Simulation summary

Compound; Space group; System; Theory; Result; measured
MnCo; Pm-3m; -; r2SCAN; mean atomic volume 11.5 Å^3/atom; -
La12Ni6Pb; Im-3; -; r2SCAN; "crystal density 6.85 g/cm³; formation energy with respect to competing phases -9 meV/atom; cohesive energy (E_coh) 4.41 eV per atom; density of states at the Fermi level 1.11 per eV per atom"; -
KNa2FeO3; Pnma; -; r2SCAN; bulk modulus B_0 60 GPa; -
ErNbSi; P4/nmm; -; r2SCAN; mean atomic volume 20.3 Å^3/atom; -
Cd6MnO8; Fm-3m; -; HSE06; "calculated minimum vertical gap between the valence and conduction bands 1.70 eV; crystal density 7.19 g/cm³; formation energy with respect to competing phases 11 meV/atom"; -
Mg3NiO4; Pm-3m; -; r2SCAN+U; "max. atomic moment 1.65 μ_B; saturation magnetization 0.00 T; energy of the lowest non-ferromagnetic order relative to the ferromagnetic state -138 meV per magnetic atom"; -
LiSiB; F-43m; -; r2SCAN; "crystal density 2.45 g/cm³; formation energy with respect to competing phases 37 meV/atom; cohesive energy (E_coh) 4.32 eV per atom"; -
Cs2HgSnSe4; I-42m; -; r2SCAN; "crystal density 5.45 g/cm³; formation energy with respect to competing phases 15 meV/atom; cohesive energy (E_coh) 2.79 eV per atom"; -
L12 Fe3Ga; Pm-3m; -; r2SCAN; "negative of the reaction energy (−ΔE_r) with solid S 1.099 eV per S atom; first-stage gravimetric S uptake capacity 5.4 %"; -
Cs2ZrO3; Cmcm; -; HSE06; mean atomic volume 21.9 Å^3/atom; -
CrB-type ScGa; -; -; r2SCAN; mean atomic volume 19.9 Å^3/atom; volume = 19.98 Å³/atom (diffraction)
zinc-blende GaP; F-43m; -; r2SCAN; "crystal density 4.13 g/cm³; formation energy with respect to competing phases -459 meV/atom; cohesive energy (E_coh) 3.64 eV per atom"; density = 4138 kg/m³, or 4.138 g/cm³ (zincblende, 298 K), cohesive energy = 165.8 kcal/mol
Sr(OH)2·H2O; Pmc21; (010) surface; r2SCAN+rVV10; specific surface energy 0.34 J m⁻²; -
Ca2NiSi; R3m; -; r2SCAN; bulk modulus B_0 32 GPa; -
SrCu3Mn4O12; Im-3; -; PBEsol+DMFT at 600 K; relative DMFT spectral weight of the magnetic ions at the poorer gap edge (taken as 0 for no gap or a gap set by a wide band) 28 %; -
OsAl2; I4/mmm; (001) surface; r2SCAN; workfunction 3.06 eV; -